{"compound": "Cd5Hg3Te8", "space_group": "P-4, no. 81", "system": "sulfur-on-tellurium substitution (next to 2 Cd and 2 Hg), 6.25% S", "method": "DFT-HSE06", "calculated widest DOS gap near the Fermi level EF [eV]": 0.850, "calculated energy of the lowest unoccupied state relative to the highest occupied state [eV]": 0.850}
{"compound": "monoclinic barium orthotitanate", "system": "scandium-on-barium substitution (6-fold site), 1 in 8", "method": "DFT-HSE06", "calculated widest DOS gap near the Fermi level EF [eV]": 3.928, "calculated energy of the lowest unoccupied state relative to the highest occupied state [eV]": 1.436, "net spin magnetic moment per cell [μB]": 1, "largest atomic spin magnetic moment [μB]": 0.426}
{"compound": "Hf3N2O3", "space_group": "Cmc21, no. 36", "system": "phosphorus-on-nitrogen substitution (3-fold site), 1 in 8", "method": "DFT-r2SCAN", "calculated widest DOS gap near the Fermi level EF [eV]": 2.379, "calculated energy of the lowest unoccupied state relative to the highest occupied state [eV]": 2.379}
{"compound": "K2S5Sn2", "space_group": "C2/c, no. 15", "method": "RS-DDH", "calculated widest DOS gap near the Fermi level EF [eV]": 2.818, "calculated energy of the lowest unoccupied state relative to the highest occupied state [eV]": 2.818, "measured": "band gap = 2.36 eV (monoclinic)"}
{"compound": "tantalum pentoxide", "space_group": "Cmmm, no. 65", "system": "selenium-on-oxygen substitution (site 3 of 3), 2% Se", "method": "HISS", "calculated widest DOS gap near the Fermi level EF [eV]": 2.858, "calculated energy of the lowest unoccupied state relative to the highest occupied state [eV]": 2.858, "measured": "undoped Ta2O5 (phase not stated): band gap = 3.9 eV"}
{"compound": "lithium niobite", "space_group": "P63/mmc, no. 194", "system": "selenium-on-lithium substitution, 1 in 8", "method": "DFT (LDA)", "calculated widest DOS gap near the Fermi level EF [eV]": 0.694, "calculated energy of the lowest unoccupied state relative to the highest occupied state [eV]": 0.000}
{"compound": "Ca2LaNbO6", "space_group": "R3, no. 146", "method": "LC-ωPBE", "calculated widest DOS gap near the Fermi level EF [eV]": 10.98, "calculated energy of the lowest unoccupied state relative to the highest occupied state [eV]": 10.98}
{"compound": "Br6HfV", "space_group": "P-31m, no. 162", "system": "selenium-on-bromine substitution, 1 in 18", "method": "HSE06+D3(BJ)", "calculated widest DOS gap near the Fermi level EF [eV]": 1.900, "calculated energy of the lowest unoccupied state relative to the highest occupied state [eV]": 1.900, "net spin magnetic moment per cell [μB]": 8, "largest atomic spin magnetic moment [μB]": 2.589}
{"compound": "MgPb3S6Sn2", "space_group": "P3m1, no. 156", "system": "phosphorus-on-sulfur substitution (site 6 of 6), 1 in 18", "method": "DFT-HSE06", "remark": "doubtful: the cells may differ in a second way, such as a distortion that only some of them made, so their differences needn't come from the stated change", "calculated widest DOS gap near the Fermi level EF [eV]": 0.343, "calculated energy of the lowest unoccupied state relative to the highest occupied state [eV]": 0.000}
{"compound": "Rb3KH4", "space_group": "Pm-3m", "system": "neutral K vacancy, 32-atom cell", "method": "DD-r2SCANH", "calculated widest DOS gap near the Fermi level EF [eV]": 4.583, "calculated energy of the lowest unoccupied state relative to the highest occupied state [eV]": 0.000, "largest atomic spin magnetic moment [μB]": 0.061}
{"compound": "β-selenium dioxide", "system": "titanium-on-selenium substitution (site 2 of 2), 1 in 8", "method": "TASK", "calculated widest DOS gap near the Fermi level EF [eV]": 3.954, "calculated energy of the lowest unoccupied state relative to the highest occupied state [eV]": 3.954}
{"compound": "Cd5B3O9Cl", "space_group": "Cm", "method": "M08-HX", "calculated widest DOS gap near the Fermi level EF [eV]": 6.576, "calculated energy of the lowest unoccupied state relative to the highest occupied state [eV]": 6.576}
{"compound": "CaMgRuH6", "space_group": "F-43m", "method": "DFT-HSE06", "calculated widest DOS gap near the Fermi level EF [eV]": 4.168, "calculated energy of the lowest unoccupied state relative to the highest occupied state [eV]": 4.168}
{"compound": "CdZn6S7", "space_group": "C2", "method": "HISS", "calculated widest DOS gap near the Fermi level EF [eV]": 3.661, "calculated energy of the lowest unoccupied state relative to the highest occupied state [eV]": 3.661}
{"compound": "calcium pyroantimonate", "space_group": "Imma, no. 74", "method": "DFT-HSE06", "calculated widest DOS gap near the Fermi level EF [eV]": 3.851, "calculated energy of the lowest unoccupied state relative to the highest occupied state [eV]": 3.851, "measured": "band gap = 4.5 eV (orthorhombic, powder, UV-vis diffuse reflectance)"}
{"compound": "BCu2InSe4", "space_group": "I-4, no. 82", "method": "BEEF-vdW", "calculated widest DOS gap near the Fermi level EF [eV]": 0.690, "calculated energy of the lowest unoccupied state relative to the highest occupied state [eV]": 0.690}
{"compound": "BaI6SrTl2", "space_group": "R3, no. 146", "method": "SCAN0", "calculated widest DOS gap near the Fermi level EF [eV]": 5.259, "calculated energy of the lowest unoccupied state relative to the highest occupied state [eV]": 5.259}
{"compound": "Mg4CdZnO6", "space_group": "C2/m", "method": "DFT-r2SCAN", "calculated widest DOS gap near the Fermi level EF [eV]": 3.217, "calculated energy of the lowest unoccupied state relative to the highest occupied state [eV]": 3.217}
{"compound": "Cd4SSe3", "space_group": "P3m1, no. 156", "system": "neutral sulfur vacancy (site 2 of 2), 48-atom cell", "method": "DFT-HSE06", "calculated widest DOS gap near the Fermi level EF [eV]": 1.559, "calculated energy of the lowest unoccupied state relative to the highest occupied state [eV]": 1.559}
{"compound": "Al2SiTe", "space_group": "I-42d, no. 122", "system": "zinc-on-aluminum substitution, 1 in 16", "method": "r2SCAN+rVV10", "calculated widest DOS gap near the Fermi level EF [eV]": 1.082, "calculated energy of the lowest unoccupied state relative to the highest occupied state [eV]": 0.000}
{"compound": "CdO8Zn7", "space_group": "Pmm2, no. 25", "system": "neutral oxygen vacancy (site 2 of 5), 32-atom cell", "method": "r2SCAN+D3(BJ)-ATM", "calculated widest DOS gap near the Fermi level EF [eV]": 0.971, "calculated energy of the lowest unoccupied state relative to the highest occupied state [eV]": 0.971}
{"compound": "lanthanum disilicate", "space_group": "P1, no. 1", "system": "chlorine-on-oxygen substitution (site 11 of 14), 1 in 28", "method": "DFT-r2SCAN", "calculated widest DOS gap near the Fermi level EF [eV]": 4.385, "calculated energy of the lowest unoccupied state relative to the highest occupied state [eV]": 0.281}
{"compound": "AlIn3N8Sc4", "space_group": "R3m, no. 160", "method": "DD-r2SCANH", "calculated widest DOS gap near the Fermi level EF [eV]": 2.226, "calculated energy of the lowest unoccupied state relative to the highest occupied state [eV]": 2.226}
{"compound": "CaYCuSTe2", "space_group": "Cmcm", "method": "DFT-PBEsol", "calculated widest DOS gap near the Fermi level EF [eV]": 0.323, "calculated energy of the lowest unoccupied state relative to the highest occupied state [eV]": 0.323}
{"compound": "AuCrF6", "space_group": "R-3, no. 148", "system": "neutral chromium vacancy, 32-atom cell", "method": "DFT-HSE06", "calculated widest DOS gap near the Fermi level EF [eV]": 1.225, "calculated energy of the lowest unoccupied state relative to the highest occupied state [eV]": 0.346, "net spin magnetic moment per cell [μB]": 4, "largest atomic spin magnetic moment [μB]": 1.800}
{"compound": "Ge2N2O", "space_group": "Cmc21", "system": "Pb substituting for Ge, 1 in 12", "method": "HISS", "calculated widest DOS gap near the Fermi level EF [eV]": 4.687, "calculated energy of the lowest unoccupied state relative to the highest occupied state [eV]": 4.687}
{"compound": "Br6CrCs2K", "space_group": "Fm-3m, no. 225", "system": "neutral bromine vacancy, 30-atom cell", "method": "DD-RSH-CAM", "remark": "doubtful", "calculated widest DOS gap near the Fermi level EF [eV]": 3.860}
{"compound": "CuBS2", "space_group": "I-42d", "method": "DFT-HSE06", "calculated widest DOS gap near the Fermi level EF [eV]": 2.788, "calculated energy of the lowest unoccupied state relative to the highest occupied state [eV]": 2.788, "measured": "band gap = 3.61 eV (powder, UV-Vis diffuse reflectance)"}
{"compound": "AlInSe6Zn3", "space_group": "R3, no. 146", "method": "DD-RSH-CAM", "calculated widest DOS gap near the Fermi level EF [eV]": 2.741, "calculated energy of the lowest unoccupied state relative to the highest occupied state [eV]": 2.741}
{"compound": "zinc-blende CdS", "space_group": "F-43m", "method": "DFT-HSE06", "calculated widest DOS gap near the Fermi level EF [eV]": 2.130, "calculated energy of the lowest unoccupied state relative to the highest occupied state [eV]": 2.130, "measured": "band gap = 2.42 eV (sphalerite, 298 K)"}
{"compound": "LaY2In3Te6", "space_group": "C2/m", "system": "Sb substituting for Te (site 2 of 2), 1 in 18", "method": "DFT-HSE06", "calculated widest DOS gap near the Fermi level EF [eV]": 0.283, "calculated energy of the lowest unoccupied state relative to the highest occupied state [eV]": 0.000}
{"compound": "S3TeZn4", "space_group": "Amm2, no. 38", "system": "neutral sulfur vacancy (site 1 of 2), 32-atom cell", "method": "DFT-PBEsol", "calculated widest DOS gap near the Fermi level EF [eV]": 0.972, "calculated energy of the lowest unoccupied state relative to the highest occupied state [eV]": 0.972}